compound & symmetry & system & expt. & functional & result \\
\hline
K2PdTe2 & Immm & - & - & r²SCAN+rVV10 & calculated density 4.58 g/cm³; energy above the convex hull of competing phases -36 meV/atom; cohesive energy E$_{c}$ 3.19 eV atom⁻¹ \\
K$_{2}$MgCl$_{4}$ & I4/mmm & - & - & GLLB-SC & calculated ΔE$_{g}$ (smallest vertical gap minus band gap, GLLB-SC) 0.22 eV \\
LaRhSi & P4/nmm & - & LaRhSi (cubic, P213): band gap 0 eV (a metal, no gap) & r²SCAN+rVV10 & calculated energy gap 0.0 eV \\
MgMoO3 & P-1 & (111) surface & - & r²SCAN & ionization energy 2.6 eV \\
NaLaBe4N4 & I422 & neutral N vacancy & - & r²SCAN & change in total cell magnetization due to one vacancy 0.00 Bohr magnetons \\
TiSnO$_{4}$ & Cmmm & - & - & HSE06 & calculated energy gap 3.4 eV \\
NdPaN$_{2}$Se(110) surface & Pnnm & - & - & r²SCAN & E$_{surf}$ 1.1 J/m^2 \\
ZnAlF$_{5}$ & C2/c & - & - & r²SCAN & volume per atom 11 Å³ per atom \\
SiO$_{2}$ (ATS topology) at T = 330 K and p = 3 bar & - & Cl2 alone & - & PBE-D4 & heat of adsorption (−ΔH$_{ads}$) 31.8 kJ mol⁻¹; diffusion barrier 2.63 RT; log₁₀[K$_{H}$/(mmol g⁻¹ bar⁻¹)] 1.51 \\
ZnRh$_{2}$Se$_{4}$ & Fd$\bar{3}$m & - & - & GGA-PBEsol & volume per atom 20 Å³ per atom \\
BiSI & P3m1 & - & BiSI (Pnma): optical gap 1.64 eV (optical absorption) & HSE06 & calculated energy gap 2.1 eV \\
CoNi4Ga5 & R-3m & - & - & r²SCAN & formation enthalpy -0.3 eV atom⁻¹ \\
orthorhombic SmAlO$_{3}$ & - & - & volume 10.46 Å³/atom (diffraction) & r²SCAN & volume per atom 10 Å³ per atom \\
Na$_{3}$AuPo$_{2}$ & R$\bar{3}$c & - & - & HSE06 & calculated minimum direct band gap 2.20 eV \\
CsLaPt$_{4}$ & R$\bar{3}$m & - & - & r²SCAN+rVV10 & volume per atom 21 Å³ per atom \\
Ba2PdH & R-3m & - & - & GGA-PBEsol & formation enthalpy -0.4 eV atom⁻¹ \\